Calculated properties

compound	space group	case	method	remark	result	experiment
B1 CsF	-	under biaxial strain of -3% in the (001) plane, other dimensions fixed	DFT (r2SCAN)	-	hole eff. mass (directional harmonic avg.) 1.675 mₑ; mean biaxial stress (tension positive) -2.494 GPa	-
rock-salt CsH	Fm-3m, no. 225	-	DFT (PBEsol)	-	electron effective mass m* 0.43 mₑ	-
calcite-type MgCO3	-	-	HSE06@PBE	-	calculated E_g (direct) 7.668 eV	-
LiNi2Sn intermetallic	Fm-3m, no. 225	constrained to the MgNi2Sn lattice	SCAN	-	density of electronic states g(E) within roughly 0.2 eV on either side of the Fermi level 0.664 states/eV per atom; average Fermi velocity 4.514 10⁵ m/s; spin polarization ratio near the Fermi energy -33.36 %; maximum atom-resolved spin moment 0.260 Bohr magnetons	-
BaSr2Al3Si3H3	R3, no. 146	-	DFT-LDA	-	compression modulus 58 GPa	-
potassium magnesium hydride KMgH3	Pm-3m, no. 221	-	DFT (PBEsol)	-	Poisson's ratio from the Hill-averaged bulk and shear moduli 0.151; v_L (polycrystal) 6.838 km s⁻¹; transverse acoustic velocity v_T in polycrystalline form 4.384 km s⁻¹; θ_D^el 616.8 K	-
wurtzite AlN	-	under uniaxial strain of +2% in the [11-20] direction	DFT (PBE)	-	electron effective mass m* 0.29 mₑ	-
sodium lithium sulfide NaLi5S3	Imm2, no. 44	-	DFT (PBEsol)	-	compression modulus 38 GPa	-
MgSr intermetallic	Pm-3m, no. 221	-	PET-OMAD-S (machine-learned potential)	-	cell volume per atom 35.1 Å^3/atom	-
L10 AuCu	-	-	DFT (PBEsol)	-	density of electronic states g(E) within roughly 0.2 eV on either side of the Fermi level 0.311 states/eV per atom; average Fermi velocity 10.82 10⁵ m/s; direction-averaged Drude plasma frequency 8.364 eV; Drude ħω_p (ab-plane component) 8.353 eV; unscreened plasma frequency along c 8.388 eV; orientationally averaged ρλ figure of merit 8.027 10⁻¹⁶ Ω m²	-
YGa2 intermetallic	P6/mmm, no. 191	+1.2% biaxial strain parallel to (0001)	DFT (PBEsol)	-	softest optical mode frequency at q = 0 (negative if unstable) 35.62 cm^-1	-
wurtzite HgTe	-	-	PET-OMAD-S (machine-learned potential)	-	compression modulus 38 GPa	HgTe (zincblende, F-43m): bulk modulus 42.3 GPa
MgAl2O4 spinel	-	under uniaxial strain of -2% in the [001] direction	DFT (PBEsol)	-	electron effective mass m* 0.38 mₑ	-
α-Ta2C	P-3m1	-3.6% biaxial strain in the (0001) plane	WC	doubtful	average Fermi velocity 3.895 10⁵ m/s	-
gamma-MoC	-	-	DFT (r2SCAN)	-	resistivity ρ at 300 K 8.5 uOhm cm	MoC (phase not stated): resistivity 49 μΩ cm (293 K)
bcc Nb	-	at 15 GPa	DFT (r2SCAN)	-	cell volume per atom 16.7 Å^3/atom	Nb (Im-3m) at ambient pressure: volume 17.98 Å³/atom (diffraction)
zirconium niobium carbide ZrNbC	R3m, no. 160	-	SevenNet-l3i5 (machine-learned potential)	-	compression modulus 150 GPa	-
rorisite (CaFCl)	P4/nmm, no. 129	-	DFT-LDA	-	electron effective mass m* 0.62 mₑ	-
NiPtCu2	I4/mmm	-	DFT (r2SCAN)	-	compression modulus 204 GPa	-
ordered Mg0.5Zn0.5O	P4/mmm, no. 123	-	DFT (PBE)	-	θ_D^el 639.6 K	-
beryllium zinc sulfide BeZnS2	P-4m2, no. 115	-	DFT (PBE)	-	compression modulus 66 GPa	-
rock-salt AgBr	Fm-3m, no. 225	at 4 GPa	DFT (PBEsol)	-	cell volume per atom 21.4 Å^3/atom	AgBr (Fm-3m) at ambient pressure: volume 24.04 Å³/atom (diffraction)
hcp Mg	-	at 2 GPa	RPBE	-	density of electronic states g(E) within roughly 0.2 eV on either side of the Fermi level 0.393 states/eV per atom; average Fermi velocity 9.901 10⁵ m/s; direction-averaged Drude plasma frequency 7.503 eV; Drude ħω_p (ab-plane component) 7.288 eV; unscreened plasma frequency along c 7.915 eV; orientationally averaged ρλ figure of merit 10.05 10⁻¹⁶ Ω m²	-
Ga3NP2	I-4m2	-0.75% biaxial strain in the (001) plane	DFT (PBEsol)	doubtful	(001) out-of-plane strain 0.789 %	-
rock-salt MgSe	-	at 6 GPa	DFT (PBEsol)	-	Poisson's ratio from the Hill-averaged bulk and shear moduli 0.245; v_L (polycrystal) 5.936 km s⁻¹; transverse acoustic velocity v_T in polycrystalline form 3.451 km s⁻¹; θ_D^el 429.4 K	-
B2 MgAu	Pm-3m, no. 221	-	DFT (PBE)	-	cell volume per atom 18.1 Å^3/atom	volume 17.31 Å³/atom (diffraction)
beta-cristobalite SiO2	I-42d, no. 122	-	DFT (PBEsol)	-	shear modulus (VRH average) 29.11 GPa; Hill-averaged Young's modulus 61.52 GPa; elastic tensor component C11 82.97 GPa; elastic tensor component C12 -39.29 GPa; elastic tensor component C13 14.13 GPa	SiO2 (P3121): shear modulus 44.3 GPa (295 K, Voigt-Reuss-Hill average of measured elastic constants); SiO2 (amorphous, fused silica): Young's modulus 73.1 GPa (298 K)
rock-salt AgCl	-	at 4 GPa	PBE+D3(BJ)	-	calculated E_g (direct) 3.483 eV	AgCl (Fm-3m) at ambient pressure: smallest direct gap 5.1 eV (roughly, at an unstated temperature, from the absorption edge)
Ti2RuAl	P3m1	-	r²SCAN+SOC	-	cell volume per atom 15.7 Å^3/atom	-
RhCuAl4 intermetallic	I422, no. 97	-	optB88-vdW	-	calculated energy gap 0.00 eV	-
VNbCB	P3m1	-	AM05	-	density of electronic states g(E) within roughly 0.2 eV on either side of the Fermi level 0.453 states/eV per atom; average Fermi velocity 5.336 10⁵ m/s	-
zinc-blende InP	F-43m	at 8 GPa	PBEsol on HSE06 bands with spin–orbit coupling	-	300 K electron mobility averaged over x, y and z 2687 cm² V⁻¹ s⁻¹; direction-averaged hole drift mobility at room temperature 217.5 cm² V⁻¹ s⁻¹	InP (F-43m) at ambient pressure: electron mobility 5400 cm²/(V s) (300 K, handbook's upper value for pure samples), hole mobility 150 cm²/(V s) (295 K)